Computed values

- delafossite CuScO2 in R-3m, pH: 7: a Pourbaix diagram (r²SCAN, with tabulated energies of ions and oxides) ΔG_pbx (pH 7, 1.23 V) 0.15 eV/atom, dissolved plus gaseous atom fraction on an O- and H-free basis (pH = 7, E = 1.23 V) 0.00 %, V(O-containing solid products)/V(parent) at pH 7, E = 1.23 V 1.0
- Ga2Co3Mn3 in R3m, pH: 7: a Pourbaix diagram (r²SCAN, with tabulated energies of ions and oxides) ΔG_pbx (pH 7, 1.23 V) 3.89 eV/atom, dissolved plus gaseous atom fraction on an O- and H-free basis (pH = 7, E = 1.23 V) 0.00 %, V(O-containing solid products)/V(parent) at pH 7, E = 1.23 V 2.2
- SrZr(BO3)2 in R-3, pH: 7: a Pourbaix diagram (r²SCAN, with tabulated energies of ions and oxides) ΔG_pbx (pH 7, 1.23 V) 0.12 eV/atom, dissolved plus gaseous atom fraction on an O- and H-free basis (pH = 7, E = 1.23 V) 75 %, V(O-containing solid products)/V(parent) at pH 7, E = 1.23 V 0.3
- Sr3MgTa2O9 in P-3m1, pH: 7: a Pourbaix diagram (r²SCAN, with tabulated energies of ions and oxides) ΔG_pbx (pH 7, 1.23 V) 0.19 eV/atom, dissolved plus gaseous atom fraction on an O- and H-free basis (pH = 7, E = 1.23 V) 58 %, V(O-containing solid products)/V(parent) at pH 7, E = 1.23 V 0.5